Computed values

Q: What does DFT-r2SCAN give for gallium phosphide (GaP2) in Pa-3 (same cell size and shape as SiP2)?
A: The calculated band gap is 0.00 eV.

Task: estimate the DFT-HSE06 result for zinc cadmium mercury sulfide (Zn2CdHgS4) in P-42m.
Answer: calculated band gap 1.98 eV

Q: What does mBJ give for lithium bismuth telluride (LiBiTe2) in R-3m?
A: The calculated band gap is 1.47 eV.

Task: estimate the DFT-HSE06 result for Ga2Al4P3As3 in P3m1.
Answer: calculated band gap 1.95 eV

Task: estimate the r2SCAN0 result for N2SiSr in Cmce (same cell size and shape as BaSiN2).
Answer: calculated band gap 4.33 eV
In the lab, unstrained N2SiSr (P21/c) shows a band gap of 4.2 eV (powder, diffuse reflectance).

Task: estimate the HISS result for the Au-Zn-Al compound Au3ZnAl2 in P4/mmm.
Answer: calculated band gap 0.00 eV

Task: estimate the OFR2 result for barium gold aluminum germanide (BaAuAlGe2) in I4mm.
Answer: calculated band gap 0.00 eV

Task: estimate the DFT-HSE06 result for stannite-type CdCu2SnTe4.
Answer: calculated band gap 0.74 eV

Task: estimate the r2SCANh result for AlAsIn3N2P in P1.
Answer: calculated band gap 1.03 eV

Q: What does PBEsol+DMFT give for COTi2 in P4/mmm?
A: The calculated band gap is 0.00 eV.

Task: estimate the DFT-HSE06 result for Al3AsP2 in P3m1 (+0.75% biaxial strain parallel to (0001)).
Answer: calculated band gap 2.10 eV

Task: estimate the DFT-PBEsol result for the Sr-Cu compound SrCu5 in F-43m (same cell size and shape as SrAu5).
Answer: calculated band gap 0.00 eV

Task: estimate the evGW0@r2SCAN result for CdGaSbTe in R3m.
Answer: calculated band gap 0.83 eV

Task: estimate the B1WC result for magnesium cadmium zinc sulfide (MgCdZn2S4) in R3m (ε_[11-20] = -3.6%, uniaxial).
Answer: calculated band gap 2.53 eV

Q: What does evGW0@r2SCAN give for LiBaBi in P63/mmc (on the lattice of LiBaSb)?
A: The calculated band gap is 1.22 eV.

Q: What does HSE06+D3(BJ) give for yttrium silicide (Y3Si2) in R-3m?
A: The calculated band gap is 0.00 eV.

Q: What does DFT-HSE06 give for In4NSbPAs in Cm?
A: The calculated band gap is 0.00 eV.

Q: What does DFT-HSE06 give for the Sc-Zr compound ScZr3 in P-6m2 (same cell size and shape as YZr3)?
A: The calculated band gap is 0.00 eV.

Task: estimate the DFT-PBEsol result for the Mo-Ir-Ni compound Mo2IrNi in I4/mmm.
Answer: calculated band gap 0.00 eV

Q: What does DFT-PBEsol give for La2Mn2O3Te2 in I4/mmm?
A: The calculated band gap is 0.00 eV.

Task: estimate the DFT-r2SCAN result for CsI2 in C2/m.
Answer: calculated band gap 1.86 eV

Task: estimate the DFT-HSE06 result for sodium thallium telluride (NaTlTe2) in P-6m2 (remark: doubtful).
Answer: calculated band gap 0.55 eV

Task: estimate the HSE06+D3(BJ) result for As3I4PTe4 in P3m1 (ε_[1-100] = +1.6%, uniaxial).
Answer: calculated band gap 1.32 eV

Task: estimate the r2SCAN+rVV10+SOC result for 2H-vanadium ditelluride.
Answer: calculated band gap 0.00 eV

Task: estimate the WC result for calcium lead tin telluride (CaPb2SnTe4) in P2/m.
Answer: calculated band gap 0.53 eV

Q: What does DFT-HSE06 give for the Ti-V compound Ti4V in I4/m?
A: The calculated band gap is 0.00 eV.

Task: estimate the DFT (LDA) result for half-Heusler titanium cobalt antimonide (-3% [110] uniaxial strain, lateral dimensions fixed).
Answer: calculated band gap 0.97 eV

Task: estimate the DFT (LDA) result for the Mo-Ir-Al compound MoIr4Al3 in P4/mmm.
Answer: calculated band gap 0.00 eV

Q: What does EV93 give for chalcopyrite magnesium silicon arsenide (-0.8% biaxial strain parallel to (100))?
A: The calculated band gap is 1.57 eV.
Measurements on unstrained MgSiAs2 (I-42d) find an optical gap of 1.83 eV (at an unstated temperature).

Q: What does GW (G0W0 from r2SCAN) give for layered hexagonal MgMoN2?
A: The calculated band gap is 1.29 eV.

Task: estimate the DFT-PBEsol result for RuRhAl2 in P4/mmm.
Answer: calculated band gap 0.00 eV

Task: estimate the rVV10 result for fluorosulfonyl azide (N3SO2F) in Cc.
Answer: calculated band gap 4.17 eV